- trimanganese silicide (Mn₃Si) (space group Fm3̄m, cubic), +1% (001) biaxial strain, out-of-plane dimension fixed: MACE-MPA-0 (machine-learned potential) total energy per atom referenced to zero strain 2.260 meV atom⁻¹, mean in-plane stress (negative in compression) 3.216 GPa
- Sc₃VO₆ (space group R3, rhombohedral): AM05 electronic DOS in a window of about ±0.2 eV centered on the Fermi energy 0.597 states/eV per atom, spin polarization ratio near the Fermi energy 100 %, maximum atom-resolved spin moment 1.424 μ_B
- WTiO₄ (space group I4₁md, tetragonal), +2.4% (001) biaxial strain, out-of-plane dimension fixed: r²SCAN+rVV10 (remark: doubtful: the average over energy may be far from the value at the Fermi level itself, and can even change the other way) electronic DOS in a window of about ±0.4 eV centered on the Fermi energy 0.516 states/eV per atom
- palladium(II) selenide (PdSe) (space group R3̄m, rhombohedral): r²SCAN+rVV10 C13 46.80 GPa, C33 72.69 GPa, C44 18.34 GPa, Poisson's ratio νH in the Hill approximation 0.377
- Mo₂NbW₅ (space group Cmmm, orthorhombic), in the Ta₂NbW₅ lattice: r²SCAN electronic DOS in a window of about ±0.4 eV centered on the Fermi energy 0.441 states/eV per atom, Voigt–Reuss–Hill shear modulus 124.5 GPa, VRH-averaged elastic modulus E 321.3 GPa, Poisson's ratio νH in the Hill approximation 0.290, vL (polycrystal) 5.278 km/s, speed of sound (shear waves, polycrystal) 2.870 km/s
- strontium aluminum niobate (Sr₂AlNbO₆) (space group Fm3̄m, cubic), biaxially strained by -1.5% in the (001) plane: PBEsol calculated VBM–CBM gap 3.00 eV
- TiMoNi₂Al₄ (space group Pmm2, orthorhombic): PBEsol lowest zone-centre optic mode frequency (negative when imaginary) 39.78 cm-1
- KMnSb (space group P4/nmm, tetragonal): PBEsol density 4.325 g cm⁻³, ⟨dNN⟩ 2.957 Å, a 4.500 Å, c 8.184 Å, avg. NN distance at the K site (18 neighbors) 3.926 Å [experiment: a = 4.629 Å (powder, 11 K, neutron diffraction)]
- TiMoNiAl₅ (space group P2, monoclinic): PET-OMat-S (machine-learned potential) Voigt–Reuss–Hill shear modulus 76.03 GPa, VRH-averaged elastic modulus E 190.7 GPa, Poisson's ratio νH in the Hill approximation 0.254, vL (polycrystal) 6.971 km/s, speed of sound (shear waves, polycrystal) 4.004 km/s, Debye temperature derived from elastic moduli 539.6 K
- wurtzite beryllium telluride: r²SCAN CBM effective mass 0.35 m₀
- MnFeCo₃Ni₃ (space group Cccm, orthorhombic): MEAM (force field) volume per atom 11.2 Å³ per atom
- Na4LiI5 (space group R-3m), +2% biaxial strain in the (11-20) plane: PBEsol CBM effective mass 0.27 m₀
- FePt₂Ga (space group I4/mmm, tetragonal): vdW-DF-C09 net magnetic moment μ 0.82 μ_B/atom
- CaCoNiPb₂ (space group P4₂/mmc, tetragonal): PBEsol electronic DOS in a window of about ±0.2 eV centered on the Fermi energy 0.660 states/eV per atom, spin polarization ratio near the Fermi energy -4.40 %, maximum atom-resolved spin moment 0.961 μ_B
- C₂H₉N₄Se₄P (space group Cc, monoclinic): rVV10 volume per atom 14.2 Å³ per atom
- Cu₂FeGaSe₄ (space group I4̄2m, tetragonal): r²SCAN net magnetic moment μ 0.54 μ_B/atom